formula  symmetry  case  observed  method  remark  result
orthorhombic Cr2Mn  Cmcm  -0.8% (010) biaxial strain  -  CHGNet 0.3.0 (machine-learned potential)  -  lowest Γ-point phonon frequency excluding acoustic modes (imaginary reported as negative) 35.02 1/cm
tetragonal Ti2CuAl2  I4mm  -  -  SevenNet-l3i5 (machine-learned potential)  -  highest phonon frequency at q = 0 for the cell used in the calculation 347.6 1/cm
tetragonal CdPbSe2  P4/mmm  -  -  DFT (PBEsol)  -  elastic constant C13 25.55 GPa; elastic constant C33 126.5 GPa; elastic constant C44 17.69 GPa; Poisson's ratio (Hill) 0.303; longitudinal sound velocity v_l (polycrystalline) 3.501 km/s; transverse sound velocity v_t of the polycrystalline aggregate 1.862 km/s
monoclinic Ca4H6BrCl  C2/m  +1.5% (010) biaxial strain  -  r2SCAN+D3(BJ)  without LO-TO splitting  highest Γ-point phonon frequency 1164 1/cm
orthorhombic ZrPd3Au2  Cmmm  -1% (001) biaxial strain  -  EAM (force field)  without LO-TO splitting  highest Γ-point phonon frequency 196 1/cm
monoclinic NiPt2Au9  C2/m  -  -  PET-OMat-S (machine-learned potential)  -  volume 16.9 Å3/atom
Ta2Nb2CN3  Pmm2  -  -  SCAN  doubtful: it includes the strain energy of another functional's geometry  formation energy from the elements -1.07 eV per atom
monoclinic NbTiWSi6  P2  -  -  HSE06 hybrid DFT  doubtful: it includes the strain energy of another functional's geometry  formation energy from the elements -0.52 eV per atom
tetragonal Mo6IrPt  P4/mmm  -  -  DFT (PBEsol)  -  bulk elastic modulus 294 GPa
trigonal ZrPtSSe3  P3m1  +1.5% (0001) biaxial strain  -  SCAN+rVV10  -  volume 23.3 Å3/atom
tetragonal Y4Au3Li  P4/mmm  +2.4% (001) biaxial strain  -  HSE06 hybrid DFT  without LO-TO splitting  highest Γ-point phonon frequency 323 1/cm
triclinic ordered Si0.5Ge0.5O2  P1  -0.5% (100) biaxial strain  -  rigid-ion Morse (force field)  -  volume 13.3 Å3/atom
LaSb2O4Cl  P4/mmm  -  -  HSE06 hybrid DFT  -  computed E_g (direct) 2.538 eV
monoclinic Cs2KIn2I5  C2/m  -  -  r2SCAN meta-GGA  -  volume 49.2 Å3/atom
trigonal CsYTe2  P-3m1  -  -  HSE06 hybrid DFT  -  computed E_g (direct) 2.307 eV
wurtzite beryllium telluride  -  +1.2% (0001) biaxial strain  unstrained BeTe (F-43m): band gap 2.8 eV (indirect)  N12-SX  -  computed band gap 2.92 eV
rhombohedral Sr2PtAl  R3m  ε_[11-20] = +2%, uniaxial  -  BEEF-vdW  -  volume 34.6 Å3/atom
tetragonal CuO (copper(II) oxide)  P4_2/mmc  ε_[001] = -2.4%, uniaxial  unstrained CuO (C2/c): volume 10.13 Å³/atom (diffraction)  r2SCAN meta-GGA  -  volume 10.7 Å3/atom
orthorhombic La2Zn3Ge  Pmm2  -  -  PET-MAD-S 1.6 (machine-learned potential)  -  Hill shear modulus 27.96 GPa; VRH Young's modulus 72.93 GPa; Poisson's ratio (Hill) 0.304; longitudinal sound velocity v_l (polycrystalline) 3.906 km/s; transverse sound velocity v_t of the polycrystalline aggregate 2.073 km/s; θ_D from the mean sound velocity 241.7 K
tetragonal CaAu2In2  I4/mmm  -  -  DFT (PBEsol)  -  computed band gap 0.00 eV
tetragonal Mo2Ag2Cu  I4mm  12 GPa  -  HSE06 hybrid DFT  -  volume 14.4 Å3/atom
rhombohedral Ga5PBi3Sb  R3m  -  -  HSE12s  -  electronic density of states near the Fermi level (within about 0.2 eV) 0.042 states/eV per atom
NiCu  Pm-3m  -  -  r2SCAN meta-GGA  -  magnetic moment per atom 0.12 μB/atom
inverse perovskite Ti3InN  -  +1% (001) biaxial strain  -  vdW-DF3-opt1  -  volume 14.4 Å3/atom
tetragonal Pb4Sb2O  I4/mmm  -  -  MACE-MPA-0 (machine-learned potential)  -  volume 28.9 Å3/atom
hexagonal AuCuIn2O4  P-6m2  4 GPa  -  PET-OMat-S (machine-learned potential)  without LO-TO splitting  highest Γ-point phonon frequency 688 1/cm
tetragonal MgTe (magnesium telluride)  P4_2/mnm  -  MgTe (phase not stated): band gap 3.6 eV  GW (G₀W₀@r2SCAN)  -  computed band gap 4.08 eV
AlNbO4  F-43m  -  -  HSE06 hybrid DFT  -  computed E_g (direct) 6.622 eV
monoclinic CsAlS2  C2/c  -  -  MACE-MPA-0 (machine-learned potential)  -  volume 32.3 Å3/atom
tetragonal Sc3Ni2Cd  P4/mmm  -  -  BLYP  -  volume 18.4 Å3/atom
tetragonal Li2RaGeSe4  I-42m  -  -  r2SCAN meta-GGA  -  volume 26.9 Å3/atom
trigonal GeSi2  P3m1  ε_[0001] = -2.4%, uniaxial  -  r2SCAN meta-GGA  -  mean transverse normal strain 0.402 %